DFT results

| Crystal | Space group | Case | Method | Remark | Result | measured |
|---|---|---|---|---|---|---|
| Pt8Cu | I4/mmm | Ni substituting for Pt (next to 2 Cu and 10 Pt), 12.5% Ni | DFT (PBEsol) | doubtful | net spin magnetisation per cell 0.824 μB | - |
| Al5N4P | Imm2 | - | DFT (PBEsol) | - | ΔHf -1.2 eV/atom | - |
| Sc4AgCu2Zn | R-3m | neutral Zn-on-Ag antisite, 32-atom cell | HSE06 hybrid DFT | - | DOS near EF (about ±0.4 eV) 0.562 states/eV per atom | - |
| CuFe4NiO8 | C2/m | Mn substituting for Fe (4-fold site), 25% Mn | r2SCAN meta-GGA | doubtful: two programs disagree under PBEsol | lattice constant a 10.21 Å; cell parameter along the c axis 5.943 Å | - |
| ordered AlAs0.25Sb0.75 | I-42m | neutral vacant Sb site (site 3 of 3), 32-atom cell | DFT (PBEsol) | doubtful | net spin magnetisation per cell 0.333 μB; highest spin magnetic moment among all atomic sites 0.045 μB | - |
| Co2IrTi3 | P-3m1 | Mn substituting for Co (site 2 of 3), 1 in 12 | HSE06 hybrid DFT | doubtful: it includes the strain energy of another functional's geometry | substitutional energy 1.5 eV | - |
| Al6Fe | Cmcm | Ni substituting for Fe, 1 in 4 | HSE06 hybrid DFT | - | DOS near EF (about ±0.4 eV) 0.292 states/eV per atom | - |
| (100) BaGe3Zn surface | I4mm | 4.7 Å film | DFT (PBEsol) | - | calculated band gap Eg 0.0 eV | - |
| (010) ordered Mg0.2Zn0.8O surface | Immm | 6.4 Å film | TASK | - | ionization energy 4.7 eV | - |
| MoS3TeW | Pm | 2D form, 2 layers | r2SCAN+rVV10 | - | CBM effective mass 0.60 mₑ | - |
| LaO8Si2Ta | I-4 | - | HSE06 hybrid DFT | - | lattice constant a 4.787 Å; cell parameter along the c axis 11.07 Å | - |
| C2MnN2S2 | P-1 | neutral vacant S site, 28-atom cell | HSE06 hybrid DFT | - | calculated largest eigenvalue gap in the neighborhood of the Fermi level 3.616 eV; calculated energy gap between occupied and unoccupied states 3.616 eV; net spin magnetisation per cell 0.000 μB; highest spin magnetic moment among all atomic sites 4.054 μB | undoped C2MnN2S2 (C2/m): band gap 4.2 eV (powder, diffuse reflectance) |
| AuNi2Ta | Fmmm | - | r2SCAN meta-GGA | - | θD^el 265.2 K | - |
| (110) MnTa2W surface | P4/mmm | 11.0 Å film | r2SCAN meta-GGA | - | calculated band gap Eg 0.0 eV | - |
| (11-20) Cl6NaTl2Y surface | R-3 | 7.5 Å film | SOGGA | - | calculated band gap Eg 4.0 eV | - |
| Ba2Ge2OY2 | I4/mmm | - | SevenNet-0 (machine-learned potential) | - | arithmetic mean of the Voigt and Reuss shear moduli 18.64 GPa; E_VRH 49.23 GPa; elastic constant C11 97.59 GPa; elastic constant C12 52.98 GPa; elastic constant C13 27.46 GPa; elastic constant C33 45.67 GPa | - |
| BiGe2Sb3Te8 | Cm | - | r2SCAN+rVV10 | doubtful: it includes the strain energy of another functional's geometry | ΔE_mix vs. R3m GeSb2Te4 and R3m GeBi2Te4 1.463 meV/atom | - |
| HfSe6Sn2 | R-3 | Sb substituting for Se, 1 in 24 | HSE06+D3(BJ) | doubtful: it includes the strain energy of another functional's geometry | substitutional energy 2.3 eV | - |
| NaRhSe2 | R-3m | - | PET-OMat-S (machine-learned potential) | - | V/N 21 Å3/atom | - |
| (100) ThCr2Si2-type Co2Si2Sr surface | - | 3.9 Å film | HSE06 hybrid DFT | - | calculated band gap Eg 0.0 eV | - |
| HfS3Se3Zr2 | - | 2D form | r2SCAN+D3(BJ) | doubtful | conduction band minimum below the vacuum level 5.1 eV | - |
| RuSi2Ta2 | C2/m | neutral vacant Si site, 30-atom cell, from the pure elements | optB86b-vdW | doubtful: it includes the strain energy of another functional's geometry | formation energy E_f 3.1 eV | - |
| L21 CrRu2Sn | - | - | MACE-MPA-0 (machine-learned potential) | not the ground state | V/N 15 Å3/atom | - |
| Ru5ScV4 | P4/mmm | - | DFT (PBEsol) | - | compression modulus 240 GPa | - |
| (110) CoMn2Zn surface | F-43m | 4.0 Å film | r2SCAN meta-GGA | doubtful: it includes the strain energy of another functional's geometry | γ_surf 1.2 J/m² | - |
| ClErH | R-3m | 2D form, 1 layer | r2SCAN+D3(BJ) | - | net magnetic moment μ 0.9 μ_B/atom | - |
| CsHgFCl2 | P21/m | (010) surface, 11.2 Å film | HSE06 hybrid DFT | - | calculated min. direct gap 4.082 eV | - |
| (110) Cd2Se3Zn surface | Cmc21 | 4.1 Å film | PBEsol+D3 | doubtful: it includes the strain energy of another functional's geometry | γ_surf 0.5 J/m² | - |
| wurtz-stannite Cu2HgS4Si | - | - | B3PW91 | - | calculated largest eigenvalue gap in the neighborhood of the Fermi level 2.006 eV; calculated energy gap between occupied and unoccupied states 2.006 eV | - |
| Co4Ni | C2/m | (100) surface, 3.5 Å film | rev-vdW-DF2+SOC | doubtful: it includes the strain energy of another functional's geometry | γ_surf 2.8 J/m² | - |
| wurtzite indium phosphide | - | - | HSE06 hybrid DFT | - | calculated largest eigenvalue gap in the neighborhood of the Fermi level 1.450 eV; calculated energy gap between occupied and unoccupied states 1.450 eV | InP (wurtzite, P63mc): band gap 1.49 eV (nanostructure, 10 K, transient Rayleigh scattering) |
| CdP4Si2Zn | I-4 | - | DD-PBE0 | - | calculated largest eigenvalue gap in the neighborhood of the Fermi level 2.016 eV; calculated energy gap between occupied and unoccupied states 2.016 eV | - |